ZnBe4S2Se3 (space group Imm2)
functional: r²SCAN
remark: without LO-TO splitting
highest phonon wavenumber at q = 0 (without LO–TO splitting): 609 cm⁻¹

CsRb3H4Po4 (space group Imm2)
functional: PBEsol
formation energy from the elements: -0.5 eV per atom

NS2O (space group P-1), at p = 4 GPa
functional: HSE06+D3(BJ)
computed energy gap: 2.5 eV

MgGe3S2Se2 (space group R-3m)
functional: HISS
remark: doubtful
CBM effective mass: 0.27 mₑ

Ca3MgAg2 (space group P4/mmm)
functional: r²SCAN
mean atomic volume: 27 A^3/atom

Ba2RuRhGe2 (space group P-4m2), +1% uniaxial strain along [100]
functional: HSE06
mean atomic volume: 29 A^3/atom

Ru2CoAl3 (space group P4/mmm)
functional: AM05
computed energy gap: 0.0 eV

MgCd2HgTe4 (space group Pm)
functional: PBEsol
mean atomic volume: 34 A^3/atom

Al2B3P4As (space group R3m)
functional: PBEsol
remark: doubtful: the gap is so narrow that the bands may be inverted
CBM effective mass: 0.37 mₑ

ZnSe, at p = 1 GPa
functional: N12-SX
computed energy gap: 2.5 eV
observed: ZnSe (F-43m) at ambient pressure: band gap 2.67 eV (300 K, direct)

AgCuGa2O4 (space group P-6m2), -3.6% biaxial strain in the (0001) plane, other dimensions held
functional: PBEsol
computed direct gap Eg,dir: 1.364 eV

Cs2SiF6 (space group Fm-3m)
functional: HSE06
mean atomic volume: 20 A^3/atom
observed: volume 19.52 Å³/atom (diffraction)

beta-Sn, uniaxial strain ε = -1% along [001]
functional: PET-MAD-S 1.6 (machine-learned potential)
remark: without LO-TO splitting
highest phonon wavenumber at q = 0 (without LO–TO splitting): 116 cm⁻¹
observed: unstrained Sn (β-Sn, I41/amd): highest zone-centre phonon 132.5 cm⁻¹ (Γ5 mode, neutron scattering)

TlAsF6 (space group R-3m), using the TlSbF6 cell parameters
functional: G0W0+BSE
EB of the lowest-lying direct exciton: 2.906 eV
lowest dipole-allowed exciton energy: 7.153 eV
refractive index at 589 nm including excitonic effects: 1.513

Zr2TiSn (space group P4/mmm)
functional: LDA
computed energy gap: 0.0 eV

Zr2SSe3 (space group P-3m1)
functional: r²SCAN
hole effective mass mh* harmonically averaged over directions: 0.598 mₑ

CsLiZnTe2 (space group I-4m2)
functional: WC
remark: without LO-TO splitting
highest phonon wavenumber at q = 0 (without LO–TO splitting): 338 cm⁻¹

Zr2NbTaN4 (space group Pmm2)
functional: PBEsol
formation energy from the elements: -1.5 eV per atom

TiNiPt5 (space group P4/mmm)
functional: BEEF-vdW
computed energy gap: 0.0 eV

MoGaO4 (space group Cmmm)
functional: HSE06
DOS within ~0.2 eV of EF: 0.079 states/eV per atom
shear modulus (VRH average): 125.3 GPa
E_VRH: 321.6 GPa
νH: 0.283
longitudinal acoustic velocity (polycrystalline average): 8.201 km/s
isotropic aggregate VS: 4.514 km/s

Sr2Au3Pb (space group R-3m)
functional: r²SCAN-L
DOS within ~0.2 eV of EF: 0.459 states/eV per atom

MgSrZn2O4 (space group I-42m)
functional: r²SCAN
formation energy from the elements: -2.2 eV per atom

Cd3ZnS2Te2 (space group P3m1), at p = 6 GPa
functional: PET-MAD-S 1.6 (machine-learned potential)
wavenumber of the lowest-lying optical phonon at the Brillouin zone centre (negative if imaginary): 18.87 cm⁻¹

stannite-type CuMn2InSe4 (space group I-42m), -1.5% isotropic strain within the (001) plane
functional: r²SCAN+rVV10
mean atomic volume: 24 A^3/atom